Calculated properties

r²SCAN predicts that a (10-10) film of Rb2O (about 14 Å thick, with K for the outermost Rb) has an ionisation energy of 1.71 eV.

MS0 predicts that Hf5GaSb3 (P6_3/mcm, No. 193) has a DOS within ~0.4 eV of EF of 0.402 states/eV per atom.

rev-vdW-DF2 gives BaMg2PtAg (Fmm2, No. 42) a DOS within ~0.4 eV of EF of 0.430 states/eV per atom.

r²SCAN gives a Nb(Ga)^× center in Nb2Co2GaBi (I-42d, No. 122) (24 atoms per supercell) a mean radial displacement of the defect's first coordination shell (positive outward) of 0.033 Å and a greatest distance moved by any host atom of 0.070 Å.

r²SCAN gives K2Na2HgAs2 (R-3m, No. 166) a computed band gap of 1.05 eV.

As measured, undoped La2MnNiO6 (P21/c) has a band gap of 1.4 eV. HSE gives a Mg(Ni) center in rhombohedral double perovskite La2MnNiO6 (1/4 substitution) a computed maximum bandgap in the neighbourhood of the Fermi energy of 2.640 eV, a computed highest occupied to lowest unoccupied eigenvalue gap of 2.640 eV, a total magnetization of the cell of 18 μ_B and a largest local spin magnetic moment μ_spin of 2.861 μ_B.

SevenNet-0 (machine-learned potential) predicts that ZrPd6Au2 (C2/m) has a bulk modulus B0 of 155 GPa.

BEEF-vdW predicts that Ta2WMo (P4/mmm, No. 123) (remark: doubtful: it includes the strain energy of another functional's geometry) has an E_f of -0.14 eV per atom.